HSE06 run on monoclinic Bi1 Lu1 O3 [Cc, no. 9], Ge_Bi (3-fold site), substituted fraction x = 1/8 finished: calculated largest Eg near the Fermi energy = 2.689 eV, calculated HOMO-LUMO gap = 0.000 eV
BEEF-vdW run on BiNbO4 [P-1] finished: calculated largest Eg near the Fermi energy = 2.803 eV, calculated HOMO-LUMO gap = 2.803 eV; vs experimental value: optical gap = 3.36 eV (at an unstated temperature, by diffuse reflectance, on a polycrystal)
HSE06 run on orthorhombic Al5 Ga2 P7 [Imm2, no. 44], Si_Ga, substituted fraction x = 1/4 finished: calculated largest Eg near the Fermi energy = 1.806 eV, calculated HOMO-LUMO gap = 0.000 eV
DD-r2SCANH run on MgMoO4 [Cmcm] finished: calculated largest Eg near the Fermi energy = 7.262 eV, calculated HOMO-LUMO gap = 7.262 eV; vs experimental value: MgMoO4 (C2/m): optical gap = 4.97 eV (the energy at which the edge's Urbach tails converge, from 100 to 500 K, by optical absorption, on a single crystal)
HSE06 run on Y3ScO6 [R-3], S substituting for O (site 1 of 2), 8.33% S finished: calculated largest Eg near the Fermi energy = 5.178 eV, calculated HOMO-LUMO gap = 5.178 eV
HSE06 run on orthorhombic Ge1 Si11 [C222, no. 21], As_Ge, substituted fraction x = 1/4 finished: calculated largest Eg near the Fermi energy = 1.022 eV, calculated HOMO-LUMO gap = 0.000 eV
HSE06 run on trigonal ordered Ge0.75Si0.25 [P3, no. 143] finished: calculated largest Eg near the Fermi energy = 0.872 eV, calculated HOMO-LUMO gap = 0.872 eV
HSE06 run on triclinic In1 P1 S2 Se2 [P1, no. 1] finished: calculated largest Eg near the Fermi energy = 3.047 eV, calculated HOMO-LUMO gap = 3.047 eV
HSE06 run on monoclinic Ag1 Ca1 La1 Se3 [P2_1/m, no. 11], Vac_Se^{0} (next to 1 Ag), 24 atoms per supercell finished: calculated largest Eg near the Fermi energy = 1.208 eV, calculated HOMO-LUMO gap = 1.208 eV
HSEsol run on monoclinic Ba1 Mg2 Sb2 [C2/c, no. 15] finished: calculated largest Eg near the Fermi energy = 1.608 eV, calculated HOMO-LUMO gap = 1.608 eV
HSE12s run on tetragonal Cu2 Ga1 In1 S4 [I-42m, no. 121], Ag_Cu, substituted fraction x = 1/8 finished: calculated largest Eg near the Fermi energy = 1.634 eV, calculated HOMO-LUMO gap = 1.634 eV
GW (G₀W₀@r2SCAN) run on rhombohedral La1 Rb1 S2 [R-3m, no. 166], Vac_La^{0}, 28 atoms per supercell (remark: doubtful: a single step from semilocal orbitals may not be sound here) finished: calculated largest Eg near the Fermi energy = 3.262 eV, calculated HOMO-LUMO gap = 0.758 eV; vs experimental value: La1 Rb1 S2 (R-3m): optical gap = 3.84 eV (at room temperature, from photoluminescence excitation spectra, on an Eu-doped single crystal)
HSE06 run on cubic Au3 Lu3 Sb4 [I-43d, no. 220], Sc_Lu, substituted fraction x = 1/12 finished: calculated largest Eg near the Fermi energy = 0.964 eV, calculated HOMO-LUMO gap = 0.964 eV
DD-r2SCANH run on monoclinic O9 Sc2 Y4 [C2/m, no. 12], Vac_O^{0} (next to 3 Sc and 1 Y), 30 atoms per supercell finished: calculated largest Eg near the Fermi energy = 3.234 eV, calculated HOMO-LUMO gap = 2.953 eV
HSE06 run on trigonal Hg2 Mg1 Te6 Zn3 [P3m1, no. 156], Al_Hg (site 2 of 2), substituted fraction x = 1/8 finished: calculated largest Eg near the Fermi energy = 0.988 eV, calculated HOMO-LUMO gap = 0.000 eV
r2SCAN+D3(BJ)-ATM run on orthorhombic Pd1 Rb2 Se2 [Immm, no. 71], Se_i^{0}, 35 atoms per supercell finished: calculated largest Eg near the Fermi energy = 1.205 eV, calculated HOMO-LUMO gap = 1.205 eV
HSE06 run on tetragonal Br5 Cs2 I1 Ti1 [I4mm, no. 107] finished: calculated largest Eg near the Fermi energy = 2.276 eV, calculated HOMO-LUMO gap = 2.276 eV
PBE0 run on Ta2O5 [Pmmn], Ce substituting for Ta, 12.5% Ce finished: calculated largest Eg near the Fermi energy = 2.671 eV, calculated HOMO-LUMO gap = 0.000 eV; vs experimental value: undoped Ta2O5 (phase not stated): band gap = 3.9 eV
r2SCAN run on orthorhombic Hf1 O8 Si1 Sn2 [Immm, no. 71], Li_i^{0}, 24 atoms per supercell finished: calculated largest Eg near the Fermi energy = 2.505 eV, calculated HOMO-LUMO gap = 0.000 eV
HSE06 run on monoclinic Mg1 S1 Se3 Zn3 [Cm, no. 8], Mg_Zn^{0} (site 1 of 3), 32 atoms per supercell finished: calculated largest Eg near the Fermi energy = 2.921 eV, calculated HOMO-LUMO gap = 2.921 eV
DD-RSH-CAM run on Ba3NiO4 [R-3c] finished: calculated largest Eg near the Fermi energy = 4.581 eV, calculated HOMO-LUMO gap = 4.581 eV, largest local magnetic moment (spin contribution) = 1.774 Bohr magnetons
HSE06 run on MgAl2GeN4 [I-42m], neutral Al-on-Mg antisite, 40-atom cell finished: calculated largest Eg near the Fermi energy = 4.523 eV, calculated HOMO-LUMO gap = 0.000 eV
HSE06 run on monoclinic ordered In0.875Ga0.125As [P2, no. 3] finished: calculated largest Eg near the Fermi energy = 0.449 eV, calculated HOMO-LUMO gap = 0.449 eV
HSE06 run on monoclinic Cd3 Mg3 O8 Zn2 [C2/m, no. 12], Ga_Zn, substituted fraction x = 1/4 finished: calculated largest Eg near the Fermi energy = 2.299 eV, calculated HOMO-LUMO gap = 0.000 eV
r2SCAN run on tetragonal Ac1 Cl4 K1 [P4/mmm, no. 123], Li_K, substituted fraction x = 1/4 finished: calculated largest Eg near the Fermi energy = 5.021 eV, calculated HOMO-LUMO gap = 5.021 eV
rev-vdW-DF2 run on monoclinic Ca1 O5 V2 [P2_1/m, no. 11] finished: calculated largest Eg near the Fermi energy = 2.306 eV, calculated HOMO-LUMO gap = 0.504 eV
LDA run on rhombohedral Ca4 Mg1 Se5 [R-3m, no. 166] finished: calculated largest Eg near the Fermi energy = 1.926 eV, calculated HOMO-LUMO gap = 1.926 eV
LDA run on monoclinic Al1 Ge1 La1 O5 [C2/c, no. 15], Vac_Ge^{0}, 48 atoms per supercell finished: calculated largest Eg near the Fermi energy = 3.405 eV, calculated HOMO-LUMO gap = 3.405 eV
RS-DDH run on monoclinic Ga1 I3 Na2 [C2/m, no. 12], Cl_I (site 1 of 2), substituted fraction x = 1/15 finished: calculated largest Eg near the Fermi energy = 4.015 eV, calculated HOMO-LUMO gap = 4.015 eV
r2SCAN+D3(BJ) run on orthorhombic Al1 Cu1 S1 Te1 [I2_12_12_1, no. 24] finished: calculated largest Eg near the Fermi energy = 1.179 eV, calculated HOMO-LUMO gap = 1.179 eV
PBEsol run on triclinic O8 Se2 Sr1 U1 [P-1, no. 2], Vac_O^{0} (site 8 of 8), 24 atoms per supercell finished: calculated largest Eg near the Fermi energy = 1.403 eV, calculated HOMO-LUMO gap = 0.570 eV
DD-RSH-CAM run on Ga2Se5 [I4/m] finished: calculated largest Eg near the Fermi energy = 2.462 eV, calculated HOMO-LUMO gap = 2.462 eV